| formula | symmetry | system | theory | remark | result | experiment |
|---|---|---|---|---|---|---|
| strontium gallium tantalate (Sr$_{2}$GaTaO$_{6}$) | I4/m, no. 87 | neutral O monovacancy (V$_\text{O}$) | r2SCAN | - | change of the net moment by a vacancy 0.00 μB | - |
| PbTi$_{3}$O$_{7}$ | P2$_{1}$/m, no. 11 | (100) surface | r²SCAN+rVV10 | - | ionization energy 5.75 eV | - |
| Na$_{2}$GeSe$_{3}$ | P2$_{1}$/c, no. 14 | - | HSE06 | - | calculated least direct gap 2.65 eV; calculated band gap with spin-orbit coupling 2.60 eV | band gap 2.6 eV (absorption edge in optical transmission) |
| Pb$_{8}$MnZr$_{7}$O$_{24}$ | Pm$\bar{3}$m, no. 221 | - | r²SCANh | - | calculated band gap 2.94 eV | - |
| α-thorium | - | spin-restricted | r²SCAN+rVV10 | - | formation energy 0.00 eV/atom | - |
| Mg$_{2}$Cd$_{2}$Te$_{3}$Se | C2, no. 5 | - | HSE06 | - | calculated band gap 2.31 eV | - |
| Nd$_{2}$CuTe$_{4}$ | P2$_{1}$, no. 4 | - | r2SCAN | - | formation energy -1.25 eV/atom | - |
| Hf$_{5}$Al$_{3}$C | P6$_{3}$/mcm, no. 193 | (10$\bar{1}$0) surface | RPBE | on (10−10), O next to Hf, H to Al and Hf | barrier to splitting adsorbed H2O in RPBE 0.39 eV; transition-state energy for splitting H2O in RPBE -0.235 eV | - |
| Na$_{2}$Ti$_{2}$Sb$_{2}$O | I4/mmm, no. 139 | - | r²SCAN+rVV10 | - | elongation of the equilibrium shape 1; flatness of the equilibrium shape 2.37; share of the equilibrium shape on its main form of face 50 %; mean surface energy of the equilibrium shape 0.61 J/m²; formation energy of a 5 nm particle -1.151 eV per atom; sphericity of the equilibrium shape 0.82 | - |
| silver cyanate (AgOCN) | P2$_{1}$/m, no. 11 | - | r²SCAN+rVV10 | - | bulk modulus 25 GPa | - |
| MnSn8Ge15O48 | P1 | - | r2SCAN | - | formation energy -1.74 eV/atom | - |
| PbMgCdO$_{4}$ | Imma, no. 74 | - | r²SCAN+rVV10 | - | volume 13.3 Å³/atom | - |
| pyrochlore neodymium stannate | - | - | r2SCAN | - | density 7.08 g/cm³; energy above competing phases -123 meV/atom | - |
| Ca$_{4}$MgAl$_{2}$Si$_{3}$O$_{14}$ | P1, no. 1 | - | r²SCAN+rVV10 | - | formation energy -3.30 eV/atom | - |
| BaAg$_{2}$GeTe$_{4}$ | I222, no. 23 | (010) surface | r2SCAN | - | surface energy 0.21 J/m2 | - |
| bismuth magnesium titanate (Bi$_{2}$MgTiO$_{6}$) | R3, no. 146 | - | r2SCAN | - | volume 12.6 Å³/atom | - |